Calculated properties

Hf2Ti2NbC2N3 (space group No. 44) was studied in r²SCAN, where its volume equals 10.9 Å³ per atom.
Within PBE+D3(BJ), alpha-tin monoxide is found to have a volume of 17.5 Å³ per atom. Experiment gives it a volume of 17.46 Å³/atom (diffraction).
Within PET-OMAD-S (machine-learned potential), Zn6Te4SSe (space group No. 115) is found to have a volume of 25.5 Å³ per atom.
Within r²SCAN, Sn2ZrGeSi4O16 (space group No. 69) is found to have a volume of 9.8 Å³ per atom.
Within PBEsol, HfW2TiO8 (space group No. 65) is found to have a volume of 11.3 Å³ per atom.
Hg2PbSn (space group Cmmm) was studied in PET-OMAD-S (machine-learned potential) (remark: doubtful: it relaxed to a cell whose proportions differ from the given one's by over 8%), where its volume equals 26.0 Å³ per atom.
Within PBEsol, diamond cubic tin is found to have a volume of 35.1 Å³ per atom. As measured, Sn (Fd-3m) has a volume of 34.19 Å³/atom (diffraction).
LiCuO (space group I4/mmm) was studied in rigid-ion Morse (force field), where its volume equals 11.8 Å³ per atom. When it is measured, the volume is 11.50 Å³/atom (diffraction).
SnGe2O6 (space group No. 5) was studied in PBE, where its volume equals 15.7 Å³ per atom.
half-Heusler lanthanum platinum bismuthide (space group No. 216) was studied in PBEsol, where its volume equals 27.0 Å³ per atom.
Within PBE, ordered Mg0.5Zn0.5Se (space group No. 186) is found to have a volume of 25.3 Å³ per atom.
Within PBE, InGaO3 (space group No. 194) is found to have a volume of 12.0 Å³ per atom. In the lab, it shows a volume of 11.42 Å³/atom (diffraction).